Compound & Space group & Case & Method & Remark & Result & measured \\
\hline
GaTaO4 & Cmmm & - & DFT-LDA & - & atomic volume 10.7 Å3/atom & - \\
MnIn2 & P4/mmm & - & DFT-LDA & - & calculated energy band gap 0.00 eV & - \\
Li9BiSb2 & Immm & +1.5% biaxial strain in the (001) plane, other dimensions held & r2SCAN meta-GGA & - & hole effective mass m_h* harmonically averaged over directions 0.285 m_0; ΔE vs. the undeformed cell 2.183 meV atom⁻¹; mean in-plane stress (negative in compression) 1.253 GPa & - \\
U3O8 & Cmmm & +2.25% biaxial strain in the (010) plane, other dimensions held & HISS & - & maximum site-projected spin moment 0.865 μB & - \\
MgB2GeO6 & R-3 & - & DFT (PBEsol) & - & elastic-constant Debye temperature T_D 795.2 K & - \\
Mn2PtCu8 & C2/m & - & r2SCAN meta-GGA & not the ground state & Mn-site bond length averaged over the 12 nearest neighbours 2.621 Å & - \\
Fe7Ni & Pmmm & +2% biaxial strain in the (100) plane, other dimensions held & DFT (PBEsol) & - & calculated energy band gap 0.00 eV & - \\
K2CuAuC4 & P4/mmm & - & DSH & - & calculated E_g (direct) 4.263 eV & - \\
Pb2MgSe3 & Immm & +3% biaxial strain in the (001) plane, other dimensions held & MACE-MPA-0 (machine-learned potential) & - & ΔE vs. the undeformed cell 14.88 meV atom⁻¹; mean in-plane stress (negative in compression) 2.737 GPa & - \\
ZnPo & P63mc & - & B3PW91 & - & atomic volume 32.1 Å3/atom & ZnPo (F-43m): volume 31.39 Å³/atom (diffraction) \\
Ba4La4Sb3As & Amm2 & - & MACE-MPA-0 (machine-learned potential) & - & ΔH_f -0.89 eV per atom & - \\
Yb2O2Se & P-3m1 & at 3 GPa & r²SCAN-L & 4f levels left out & hole effective mass m_h* harmonically averaged over directions 0.644 m_0 & - \\
RbMgCuTe2 & I-4m2 & +2% uniaxial strain along [110] & DFT (PBEsol) & - & ΔE vs. the undeformed cell 0.877 meV atom⁻¹; σ (uniaxial, tension positive) 0.496 GPa & - \\
HgZn3S4 & P-43m & P-43m order & r2SCAN meta-GGA & - & atomic volume 21.0 Å3/atom & - \\
C8H4As2 & P21/c & - & GAM & doubtful: it includes the strain energy of another functional's geometry & ΔH_f 0.25 eV per atom & - \\
Mn13CoIr2 & P4/mmm & - & DFT (PBEsol) & doubtful & magnetic moment per atom 0.16 μ_B/atom & - \\
Ti2TaCu6 & P6/mmm & - & PET-OMAD-S (machine-learned potential) & - & atomic volume 13.0 Å3/atom & - \\
SrAu2Ga2 & P4/nmm & - & r2SCAN meta-GGA & - & atomic volume 21.4 Å3/atom & - \\
LiAlSe2 & R3m & - & TASK & doubtful & hole effective mass m_h* harmonically averaged over directions 0.848 m_0 & - \\
TaNb2Co2Al7 & Cm & +1.5% uniaxial strain along [010], other dimensions held & r2SCAN meta-GGA & - & density of states within about 0.4 eV of the Fermi energy 0.620 states/eV per atom; ΔE vs. the undeformed cell 3.215 meV atom⁻¹; σ (uniaxial, tension positive) 4.691 GPa & - \\
SnSi3O8 & C2 & - & MACE-MPA-0+D3(BJ) (machine-learned potential) & - & ΔH_f -2.62 eV per atom & - \\
Ru5Pt2Si2Ge2 & P3m1 & at 5 GPa & SCAN & - & density of states within about 0.4 eV of the Fermi energy 0.694 states/eV per atom & - \\
Al5N2P2Sb & I-4m2 & - & r2SCAN meta-GGA & - & ρ_calc 3.406 g cm⁻³; mean nearest-neighbour distance 2.144 Å; lattice parameter a 3.577 Å; unit-cell parameter c 26.42 Å & - \\
BaAu2Al2 & I4/mmm & at 0.5 GPa & r2SCAN meta-GGA & - & ρ_calc 8.374 g cm⁻³; mean nearest-neighbour distance 2.804 Å; minimum pair distance r_min around Au sites 2.619 Å & - \\